Computed values

1. CoI$_{6}$ (space group I$\bar{4}$, tetragonal): r2SCAN+U (remark: the magnetic order is undecided) largest atom-resolved magnetic moment 2.60 μB, magnetization 0.07 T, FM stabilisation energy against the most favourable competing order 0.0 meV per magnetic atom
2. Ba2Fe2O5 (space group Imma): r2SCAN+U largest atom-resolved magnetic moment 3.96 μB, magnetization 0.00 T, FM stabilisation energy against the most favourable competing order -268 meV per magnetic atom [measured: BaFeO2.5 (monoclinic vacancy-ordered perovskite, P21/c): ordered moment = 4.2 μB (for Fe, 300 K, neutron powder diffraction)]
3. CsFeO$_{2}$ (space group Ima2, orthorhombic): r2SCAN+U+rVV10 largest atom-resolved magnetic moment 3.66 μB, magnetization 0.00 T, FM stabilisation energy against the most favourable competing order -354 meV per magnetic atom [measured: CsFeO2 (Pbca): ordered moment = 3.9 μB (for Fe, neutron powder diffraction)]
4. RbMn$_{2}$I$_{5}$ (space group C2, monoclinic): r2SCAN meta-GGA largest atom-resolved magnetic moment 4.38 μB, magnetization 0.00 T, FM stabilisation energy against the most favourable competing order -40 meV per magnetic atom
5. Mn$_{5}$N$_{3}$ (space group I4/mmm, tetragonal): r2SCAN meta-GGA largest atom-resolved magnetic moment 3.39 μB, magnetization 0.00 T, Fermi-level spin polarization magnitude 0.0 %, FM stabilisation energy against the most favourable competing order -207 meV per magnetic atom
6. RbCuNiF$_{6}$ (space group F$\bar{4}$3m, cubic): r2SCAN meta-GGA largest atom-resolved magnetic moment 1.44 μB, magnetization 0.00 T
7. lenaite (AgFeS$_{2}$): DFT (PBE) largest atom-resolved magnetic moment 2.97 μB, magnetization 0.00 T, FM stabilisation energy against the most favourable competing order -462 meV per magnetic atom
8. K2BaVAs2 (space group C2/m): r2SCAN meta-GGA largest atom-resolved magnetic moment 2.30 μB, magnetization 0.18 T, Fermi-level spin polarization magnitude 98 %, FM stabilisation energy against the most favourable competing order 11 meV per magnetic atom
9. NpMn$_{2}$Si$_{2}$ (space group Immm, orthorhombic): r2SCAN meta-GGA largest atom-resolved magnetic moment 3.63 μB, magnetization 0.00 T, Fermi-level spin polarization magnitude 0.0 %, FM stabilisation energy against the most favourable competing order -137 meV per magnetic atom
10. TlMnIO$_{6}$ (space group P312, trigonal): r2SCAN meta-GGA largest atom-resolved magnetic moment 2.48 μB, magnetization 0.00 T, FM stabilisation energy against the most favourable competing order -5 meV per magnetic atom
11. KBa2CuO2Cl3 (space group P4/mmm): r2SCAN meta-GGA largest atom-resolved magnetic moment 0.50 μB, magnetization 0.00 T, FM stabilisation energy against the most favourable competing order -83 meV per magnetic atom
12. ThPdSn (space group Pnma): r2SCAN meta-GGA largest atom-resolved magnetic moment 0.08 μB, magnetization 0.03 T, Fermi-level spin polarization magnitude 40 %, FM stabilisation energy against the most favourable competing order 5 meV per magnetic atom
13. Mn7O8 (space group C2): r2SCAN+U largest atom-resolved magnetic moment 4.01 μB, magnetization 0.30 T, FM stabilisation energy against the most favourable competing order -129 meV per magnetic atom
14. Mn2VSbO6 (space group P21/c): r2SCAN+U largest atom-resolved magnetic moment 4.20 μB, magnetization 0.00 T, FM stabilisation energy against the most favourable competing order -22 meV per magnetic atom
15. CeVO$_{4}$ (space group P3$_{1}$21, trigonal): r2SCAN meta-GGA largest atom-resolved magnetic moment 0.94 μB, magnetization 0.11 T, FM stabilisation energy against the most favourable competing order 0.0 meV per magnetic atom
16. AgPdCrF6 (space group R3): DFT (PBE) largest atom-resolved magnetic moment 2.15 μB, magnetization 0.09 T, FM stabilisation energy against the most favourable competing order -75 meV per magnetic atom
17. Mn$_{5}$Cl$_{8}$ (space group P$\bar{3}$m1, trigonal): r2SCAN+U+rVV10 largest atom-resolved magnetic moment 4.49 μB, magnetization 0.20 T
18. BaSm$_{2}$CoO$_{5}$ (space group Immm, orthorhombic): DFT (PBE) (remark: 4f moments left out) largest atom-resolved magnetic moment 2.11 μB, magnetization 0.00 T, Fermi-level spin polarization magnitude 0.0 %, FM stabilisation energy against the most favourable competing order -7 meV per magnetic atom
19. RbNaCr$_{2}$O$_{4}$ (space group R$\bar{3}$m, rhombohedral): r2SCAN+U largest atom-resolved magnetic moment 2.47 μB, magnetization 0.00 T, FM stabilisation energy against the most favourable competing order -2 meV per magnetic atom
20. Mo$_{2}$TcO$_{8}$ (space group C2/m, monoclinic): HSE06+D3 largest atom-resolved magnetic moment 1.61 μB, magnetization 0.00 T, FM stabilisation energy against the most favourable competing order -45 meV per magnetic atom
21. Ta$_{3}$Mn$_{8}$Al$_{5}$ (space group I4/mmm, tetragonal): r2SCAN meta-GGA largest atom-resolved magnetic moment 3.16 μB, magnetization 1.06 T, Fermi-level spin polarization magnitude 20 %, FM stabilisation energy against the most favourable competing order 90 meV per magnetic atom
22. CuMnCl$_{4}$ (space group I$\bar{4}$, tetragonal): DFT (PBE) largest atom-resolved magnetic moment 3.56 μB, magnetization 0.25 T, FM stabilisation energy against the most favourable competing order 6 meV per magnetic atom
23. LiMgMn$_{2}$Te$_{4}$ (space group I$\bar{4}$, tetragonal): r2SCAN meta-GGA largest atom-resolved magnetic moment 4.28 μB, magnetization 0.41 T, Fermi-level spin polarization magnitude 100 %, FM stabilisation energy against the most favourable competing order 37 meV per magnetic atom
24. FeCo$_{7}$H (space group F$\bar{4}$3m, cubic): r2SCAN meta-GGA largest atom-resolved magnetic moment 3.05 μB, magnetization 1.98 T, Fermi-level spin polarization magnitude 54 %, FM stabilisation energy against the most favourable competing order 213 meV per magnetic atom